Calculated properties

DFT (LDA) predicts that TaSe2H (R3m) (keeping the TaS2H lattice) (remark: without LO-TO splitting) has a maximum zone-center phonon frequency (no LO-TO splitting) of 1518 cm-1.

DFT (LDA) predicts that Sc7AlN8 (scandium aluminum nitride) (Cmmm) (remark: doubtful: the gap is so narrow that the bands may be crossed or inverted) has a calculated direct gap Eg,dir of 0.025 eV.

evGW0@PBEsol predicts that intermetallic CsLiAuBi (Ama2) has a calculated direct gap Eg,dir of 0.659 eV.

DFT (r2SCAN) gives Ga2Al3N3P2 (R3m) (at 2.5 GPa) a cell parameter a of 3.376 Å, a unit cell dimension c of 42.39 Å, a density ρ of 3.861 g/cm^3, a mean nearest-neighbour distance of 1.992 Å, a minimum distance from P to its nearest neighbors of 2.217 Å and a maximum first-shell bond length around phosphorus of 2.332 Å.

r2SCAN+D3(BJ) predicts that SnCl3Br (Pmn21) (remark: without LO-TO splitting) has a maximum zone-center phonon frequency (no LO-TO splitting) of 387 cm-1.

DFT (PBEsol) gives intermetallic MgCu4Zn2Ga (P4/mmm) a ΔEf of -0.1 eV/atom.

DFT (PBEsol) predicts that L10 NiFe (P4/mmm) (+1.5% uniaxial strain along [100]) has a magnetic moment per atom of 1.6 μB per atom. Experiment gives unstrained Fe0.5Ni0.5 (alloy, Fm-3m) a saturation moment per atom of 1.69 μB (experimental value quoted from Swartzendruber et al.).

PET-MAD-S 1.6 (machine-learned potential) predicts that Mg4AuCu (I422) has a ΔEf of -0.3 eV/atom.

GW (G₀W₀@HSE06) gives InGa4P5 (I-4m2) a calculated direct gap Eg,dir of 2.312 eV.

DFT (r2SCAN) gives CaPb2SnTe4 (P4/mmm) (+2.4% biaxial strain in the (001) plane, other dimensions held) a mean nearest-neighbour distance of 3.249 Å, a minimum distance from Ca to its nearest neighbors of 3.247 Å and a maximum first-shell bond length around calcium of 3.306 Å.

DFT (r2SCAN) gives body-centered cubic K (under biaxial strain of -2% in the (001) plane) a density ρ of 0.857 g/cm^3, a mean nearest-neighbour distance of 4.619 Å, a minimum distance from K to its nearest neighbors of 4.619 Å, a maximum first-shell bond length around potassium of 4.619 Å and a strain perpendicular to the (001) plane of 3.176 %. Measurements on unstrained K (Im-3m) find a density of 860 kg/m³ (at STP).

hybrid DFT (HSE06) predicts that BeHg2ZnS4 (beryllium mercury zinc sulfide) (P3m1) has a calculated direct gap Eg,dir of 1.319 eV.

EV93 gives CdSb2 (Pna21) (remark: doubtful) a one-third of the trace of the high-frequency dielectric tensor of 12.07 and a long-wavelength index of refraction (isotropic average) of 3.474.

DFT (r2SCAN) predicts that Cu3AsS4 (Pmn21) (under biaxial strain of +1% in the (100) plane) has a cell parameter a of 7.316 Å, a b of 6.471 Å, a unit cell dimension c of 6.188 Å, a density ρ of 4.464 g/cm^3, a mean nearest-neighbour distance of 2.265 Å and a minimum distance from S to its nearest neighbors of 2.246 Å. In experiments on Cu3AsS4 (Pmn21), a = 7.413, b = 6.44, c = 6.158 Å (diffraction, on the paper's own axes). In experiments on unstrained Cu3AsS4 (enargite, Pmn21), the density is 4.45 g/cm³.

CHGNet 0.3.0 (machine-learned potential) gives CaZrGeO5 (C2/c) (under biaxial strain of -0.8% in the (001) plane) an E(ε) − E(0) of 0.909 meV per atom and an avg. in-plane stress (+ = tension) of -1.316 GPa.

HSE06+D3 predicts that SiTe2 (Ibam) has a cell volume per atom of 36 A^3/atom.